First-principles data

We ran DFT-HSE06 on Sc₆WO₁₂ [R-3, #148] (+2% uniaxial deformation along [1-100]) and found that its theoretical smallest direct gap is 4.822 eV, its energy relative to the unstrained cell is 2.915 meV/atom and its uniaxial stress, positive in tension is 3.694 GPa.
We ran PET-OMat-S+D3(BJ) (machine-learned potential) on Ag₃PSe₄ [Pmn2₁, #31] (biaxially strained by -0.8% in the (100) plane) and found that its energy relative to the unstrained cell is 0.630 meV/atom and its mean in-plane stress, positive in tension is -0.535 GPa.
We ran DFT-r2SCAN on SnGe₄C [Cm, #8] (-1% uniaxial deformation along [001]) and found that its longest distance from C to its first shell of neighbours is 2.208 Å and its mean transverse strain is 0.297 %.
When CuInTe2 [I-42d] (+1% biaxial strain in the (001) plane) is calculated with DFT-HSE06, the theoretical band gap is 0.99 eV. As measured, unstrained CuInTe2 (I-42d) has a band gap of 0.95 eV.
We ran DFT-r2SCAN on Ta₃Zr₂CN₄ [P3m1, #156] (at the lattice parameters of Ta₃Nb₂CN₄) and found that its mean distance to the nearest neighbour is 2.203 Å and its mean distance from the Zr site to its 6 nearest neighbours is 2.293 Å.
When ordered Hf₀.₇₅Ti₀.₂₅S₂ [R-3m, #166] is calculated with rev-vdW-DF2, the bulk modulus is 38 GPa.
We ran r2SCAN+D3(BJ) on CdSbO2F [P21/m] (-2% uniaxial strain along [010]) and found that its volume is 15.4 Å³/atom.
When Hf2TiIrO8 [C2/m] (-3% biaxial strain in the (001) plane) is calculated with DFT-PBEsol, the density of states within about 0.4 eV of the Fermi level is 0.401 states/eV per atom, the spin polarisation near the Fermi level is -29.29 %, the largest spin moment on one atom is 0.563 μB, the energy relative to the unstrained cell is 17.93 meV/atom and the mean in-plane stress, positive in tension is -7.931 GPa.
When Pb₂CdZnSe₄ [Pm, #6] is calculated with PET-OMat-S (machine-learned potential), the energy of formation is -0.52 eV/atom.
When NiAl₂ [Fm-3m, #225] (at the lattice parameters of NiSi₂) is calculated with DFT-PBEsol, the mean distance to the nearest neighbour is 2.338 Å and the mean distance from the Al site to its 4 nearest neighbours is 2.338 Å.
When Pb₃CdS₄ [P4/mmm, #123] is calculated with DFT-PBEsol, the volume is 24.3 Å³/atom.
When Ba₆Zn₂CdIn₃ [Immm, #71] is calculated with r2SCAN+SOC (remark: doubtful: it includes the strain energy of another functional's geometry), the energy of formation is -0.38 eV/atom.
When Ba₂MnGa₂O₆ [R-3m, #166] (under 5 GPa) is calculated with DFT (LDA), the largest spin moment on one atom is 2.679 μB.
We ran rVV10 on C4H8N10O8 [P-1] (remark: doubtful) and found that its hole mass (harmonic mean over directions) is 5.135 m_e.
When Nb₄CrMoB₄ [P4/m, #83] (at the lattice parameters of Nb₄CrCuB₄) is calculated with OFR2, the density of states within about 0.2 eV of the Fermi level is 0.332 states/eV per atom.
When V4InAlC2 [P-6m2] (at 6 GPa) is calculated with DFT-r2SCAN, the volume is 12.2 Å³/atom.
We ran MGGAC on Ba2MnTaO6 [Fm-3m] (on the lattice of Ba2YbTaO6) and found that its density of states within about 0.2 eV of the Fermi level is 0.175 states/eV per atom, its spin polarisation near the Fermi level is 100 % and its largest spin moment on one atom is 3.982 μB.
We ran DFT-PBEsol on Na2MnSiSe4 [P-4] and found that its lattice constant a is 6.766 Å, its lattice constant c is 8.879 Å, its density is 3.635 g/cm³, its mean distance to the nearest neighbour is 2.476 Å, its shortest distance from Se to its first shell of neighbours is 2.288 Å and its longest distance from Se to its first shell of neighbours is 2.472 Å.
We ran PET-OMat-S (machine-learned potential) on Ni₆HfGe₄ [P-6m2, #187] and found that its energy of formation is -0.40 eV/atom.
We ran LAK on YPd₅Al₂ [I4/mmm, #139] and found that its density of states within about 0.2 eV of the Fermi level is 0.264 states/eV per atom.
When AgIn₆Bi [P4/mmm, #123] is calculated with MACE-MPA-0 (machine-learned potential) (remark: doubtful: it relaxed to a cell whose proportions differ from the given one's by over 8%), the energy of formation is 0.03 eV/atom.
When NiB4 [R-3m] (+1.6% biaxial strain in the (0001) plane, other dimensions held) is calculated with DFT-r2SCAN, the mean distance to the nearest neighbour is 1.761 Å, the shortest distance from Ni to its first shell of neighbours is 2.061 Å and the longest distance from Ni to its first shell of neighbours is 2.105 Å.
When Zn3CuS4 [P-43m] (+3% uniaxial strain along [111]) is calculated with DFT-PBEsol, the volume is 18.8 Å³/atom.
We ran SevenNet-l3i5 (machine-learned potential) on IrSi [Pm-3m, #221] (at the lattice parameters of CoSi) and found that its elastic constant C11 is 842.3 GPa, its elastic constant C12 is 949.2 GPa and its elastic constant C44 is 123.9 GPa.